Simulation summary

Q: What does HSE06@PBE give for Ru₂GeSi (P2₁) (-0.8% axial strain in the [001] direction) (remark: doubtful: the step to a band edge, which was taken from another method's bands, may not hold here)?
A: The theoretical E_gap is 0.23 eV.
Measurements on unstrained RuSi0.5Ge0.5 (alloy, P213) find a band gap of 0.2 eV (electrical transport).

Q: What does PBEsol give for diamond cubic Si (Fd-3m)?
A: The theoretical E_gap is 0.47 eV.
As measured, it has a band gap of 1.12 eV (cubic, 298 K).

Q: What does GFN1-xTB (tight binding) give for W₂Mo₂S₇Se (Pm) (under biaxial strain of -0.8% in the (001) plane) (remark: doubtful: it relaxed to a cell whose proportions differ from the given one's by over 8%)?
A: The theoretical E_gap is 1.46 eV.

Task: estimate the revPBE result for W₂VN₃ (Immm) (in the unit cell of Nb₂VN₃).
Answer: theoretical E_gap 0.00 eV

Q: What does PBE give for CrNbN₂ (P6̄m2) (ferromagnetic (101̄1) sheets with alternating magnetization)?
A: The theoretical E_gap is 0.00 eV.

Q: What does HSE06@PBE give for Ba₆SiGeO₁₀ (I4̄2m)?
A: The theoretical E_gap is 4.95 eV.

Task: estimate the PBE0@PBE result for AlBP2 (Pm) (-1% uniaxial strain along [001]).
Answer: theoretical E_gap 2.09 eV

Q: What does PBEsol give for Fe₆CoPt (P4/mmm) (under biaxial strain of +1.6% in the (100) plane)?
A: The theoretical E_gap is 0.00 eV.

Q: What does GW (G0W0@PBE) give for cubic perovskite PbTiO₃ (Pm-3m starting model)?
A: The theoretical E_gap is 2.83 eV.

Q: What does PBE0@PBE give for InP (under biaxial strain of +2% in the (001) plane)?
A: The theoretical E_gap is 1.77 eV.
Experiment gives unstrained InP (F-43m) a band gap of 1.35 eV (300 K).

Q: What does PBE+D3(BJ) give for Pt₃SSe₅ (P3m1) (under biaxial strain of -1.5% in the (0001) plane)?
A: The theoretical E_gap is 0.00 eV.

Q: What does PBE give for Sn3GeSi2N8 (C2) (+1.6% uniaxial strain along [010], other dimensions held)?
A: The theoretical E_gap is 0.77 eV.

Q: What does r²SCAN give for Na2Re2AsP (P4mm) (+3% biaxial strain in the (001) plane)?
A: The theoretical E_gap is 0.00 eV.

Q: What does TPSS give for ZrMoN₂ (P3̄m1)?
A: The theoretical E_gap is 0.00 eV.

Q: What does PBEsol give for CeB6 (Pm-3m)?
A: The theoretical E_gap is 0.00 eV.

Task: estimate the HSE06 result for CdHgSe₂ (P3m1).
Answer: theoretical E_gap 0.64 eV

Q: What does r²SCAN+rVV10 give for Fe₂GaP (P2₁) (under biaxial strain of +4.5% in the (001) plane)?
A: The theoretical E_gap is 0.00 eV.

Q: What does PBE give for tetragonal SrC₂ (I4/mmm) (+3% axial strain in the [110] direction)?
A: The theoretical E_gap is 1.77 eV.

Task: estimate the PBEsol result for inverse perovskite Ca₃SnO (shear strain of +2.4% between the [001] and [110] directions).
Answer: theoretical E_gap 0.00 eV

Q: What does r²SCAN+rVV10 give for hexagonal Pt₂Si (+1.2% axial strain in the [0001] direction)?
A: The theoretical E_gap is 0.00 eV.

Q: What does GW (G0W0@LDA) give for K3TeF (Pm-3m)?
A: The theoretical E_gap is 3.99 eV.

Q: What does PBE+D3(BJ) give for RbSnBr₂I (P4/mmm)?
A: The theoretical E_gap is 0.15 eV.

Q: What does r²SCAN+rVV10 give for M'-YTaO4 (P2/c) (started as Pc)?
A: The theoretical E_gap is 4.49 eV.
In experiments on it, the optical gap is 5.1 eV (at an unstated temperature, from absorption and luminescence, on a powder).

Task: estimate the PBE+D4 result for Ga₄PAs₂Sb (Pmm2).
Answer: theoretical E_gap 0.00 eV